First-principles data

Formula; Symmetry; System; measured; Method; Remark; Theoretical smallest valence-to-conduction band gap at the same k-point [eV]
triclinic RbKAs2F12; No. 2; (001) plane strained biaxially by -0.8%; -; HSE06@PBE; -; 7.799
trigonal mercury zinc sulfide (HgZnS2); No. 156; uniaxially strained by +1.6% along [0001]; -; GGA-PBE; -; 0.301
YAl7N8; Cmmm; -; -; GGA-PBEsol; -; 3.115
hexagonal tungsten sulfide (WS2); No. 194; (0001) plane strained biaxially by +3%; WS2 (P63/mmc): smallest direct gap 1.97 eV (roughly, as the A exciton's energy, at an unstated temperature, by spectroscopic ellipsometry, on exfoliated multilayer flakes); LDA; -; 1.448
smithsonite (ZnCO3); -; -; -; HSE06@PBE; -; 6.856
monoclinic Sn7GeO8; No. 8; -; -; HSE06@PBE; -; 2.423
10H-SiC; No. 156; uniaxially strained by +2% along [0001]; unstrained SiC (cubic, F-43m): smallest direct gap 6.0 eV (300 K); rev-vdW-DF2; -; 3.176
monoclinic MgCdZn2Si2O8; No. 5; under biaxial strain of -1.5% in the (010) plane, other dimensions fixed; -; PBE0@PBE; -; 5.340
trigonal zinc aluminum tin oxide (ZnAl2SnO6); No. 164; (0001) plane strained biaxially by +2%; -; B3LYP; -; 0.174
wurtzite CdS; -; (0001) plane strained biaxially by +0.8%; unstrained CdS (hexagonal, P63mc): band gap 2.42 eV; GGA-PBEsol; -; 0.965
tetragonal magnesium tantalum niobium oxide (MgTaNbO6); No. 113; -; -; GGA-PBEsol; -; 2.483
trigonal Ge3S5Se; No. 156; at the lattice parameters of Sn3S5Se; -; HSE; doubtful: the step to a band edge, which was taken from another method's bands, may not hold here; 0.954
rhombohedral yttrium aluminum selenide (YAlSe3); No. 167; -; -; LDA; -; 0.655
tetragonal Rb4KNaAu2O2; No. 123; under biaxial strain of -4.5% in the (001) plane, other dimensions fixed; -; HSE03; doubtful: the step to a band edge, which was taken from another method's bands, may not hold here; 1.033
YScGaN3; P3m1; on the lattice of YScInN3; -; HSE; -; 2.454
beta-Si3N4; -; -; Si3N4 (cubic spinel, Fd-3m): band gap 4.8 eV (powder, soft X-ray absorption and emission spectroscopy); HSE06@PBE; -; 5.960
zincblende GaP; -; at the lattice parameters of AlP; unstrained GaP (zincblende, F-43m): smallest direct gap 2.8 eV (Γ15v to Γ1c); PBE0; -; 3.240
monoclinic Ge5Si3; No. 8; -; -; GGA-PBE; -; 0.602
ScSbSe2Te; -; 2D sheet; -; GGA-PBEsol; -; 0.592
trigonal magnesium zinc oxide (MgZn3O4); No. 156; under biaxial strain of +2.4% in the (11-20) plane, other dimensions fixed; Mg0.25Zn0.75O (alloy, wurtzite, P63mc): band gap 3.8 eV (film, 300 K, optical absorption); GGA-PBEsol; -; 0.996
monoclinic InAlB2N4; No. 6; under biaxial strain of +3% in the (010) plane, other dimensions fixed; -; HSE06@PBE; -; 1.503
Sr2SCl2; Ibam; -; -; HSE06@PBE; -; 4.172
monoclinic strontium scandium tantalum oxide (Sr2ScTaO6); No. 15; under biaxial strain of +1.5% in the (001) plane, other dimensions fixed; -; PBE0; -; 5.788
Pb2MoO5; C2/m; -; -; HSE06@PBE; -; 4.269
SnO; Pmn21; +1.8% shear strain between [001] and [100]; unstrained SnO (P4/nmm): smallest direct gap 2.27 eV; LDA (VWN); -; 1.870
rhombohedral Ge2BiSbSe5; No. 160; (0001) plane strained biaxially by +1%; -; HSE; doubtful: the gap is so narrow that the bands may be crossed or inverted; 0.180
tetragonal tin silicide (SnSi2); No. 119; (001) plane strained biaxially by -2.25%; -; LDA; doubtful: the gap is so narrow that the bands may be crossed or inverted; 0.274
Cs2TaNbO6; Pmm2; -3.6% biaxial strain in the (001) plane; -; HSE06@PBE; -; 4.047
1T-SnSe2; -; -; smallest direct gap 1.62 eV (CdI2 type (C6), direct transition, optical absorption); HSEsol; -; 1.438
spinel ZnGa2O4; No. 227; -; -; GGA-PBEsol; -; 2.352
CaTiO3; R-3; -; CaTiO3 (orthorhombic perovskite, Pnma): smallest direct gap 3.5 eV (Gamma-Gamma, approximate); HSEsol; -; 5.395
wurtzite MgS; No. 186; -; -; GGA-PBEsol; -; 3.315